formula  symmetry  case  functional  remark  cell volume per atom [Å³/atom]  measured
Al6CuNiPt2  Amm2  -  DFT-PBEsol  -  13.9  -
C14H16N2S6  P-1  external pressure of 4 GPa  r2SCAN+rVV10+SOC  -  9.3  -
Al3Cu2  P-3m1  uniaxial [1-100] strain of +0.8%  DFT-PBEsol  -  14.6  -
Bi3SbSeTe5  R3m  -  rev-vdW-DF2  -  33.2  -
Ga3S4  C2/m  -  DFT-r2SCAN  -  18.6  -
CaPdGa  P21/c  -  DFT-PBEsol  -  20.1  -
LiO4ScZn2  I-42m  -  DFT-r2SCAN  -  12.0  -
Ge2WZr2  P4/mbm  -  DFT-PBEsol  -  17.4  -
low-temperature monoclinic barium bismuth oxide  P2_1/c  -  MACE-MPA-0 (machine-learned potential)  -  17.2  volume 16.36 Å³/atom (diffraction)
ordered NaMg0.5Hg0.5F3  R3  R3 ordering, 100% unlike pairs  DFT-r2SCAN  -  13.2  -
ordered Zn0.5Hg0.5S0.5Se0.5  P3m1  -  MS-B86bl  -  24.8  -
cubic Laves phase Mo2Zr  -  -  WC  -  17.9  volume 18.15 Å³/atom (diffraction)
Ag2AuPdSn6  P2  uniaxial [100] strain of +1.6%  PET-OMat-S (machine-learned potential)  doubtful: it relaxed to a cell whose proportions differ from the given one's by over 8%  24.1  -
H2O2U  R-3m  -  DFT (LDA)  -  14.1  -
ordered Ta0.5Nb0.5W3  P4/mmm  -  DFT-PBEsol  doubtful: it relaxed to a cell whose proportions differ from the given one's by over 8%  16.1  -
CuNiRh6  C2/m  -  MACE-MPA-0 (machine-learned potential)  -  13.6  -
Zn2HgSSe2  Cmc21  -  DFT-PBEsol  -  23.3  -
calcium iridate  P6_322  -  DFT-HSE06  -  13.5  CaIrO3 (Cmcm): volume 11.31 Å³/atom (205 K, diffraction)
tantalum monoboride  Pnma  -  PET-MAD-S 1.6 (machine-learned potential)  -  11.2  TaB (Cmcm): volume 11.21 Å³/atom (diffraction)
TiSn3SSe7  P3m1  at 4 GPa  SCAN+rVV10  -  22.7  -
BC3Ta3  Imm2  -  DFT-r2SCAN  -  10.5  -
HfTi3O8  P422  -  DFT-r2SCAN  -  9.9  -
CdZnGe2As4  I-4  +1.6% uniaxial strain along [001]  optPBE-vdW  -  25.5  -
C2Mn4PtV  Immm  -  DFT-PBEsol  -  9.9  -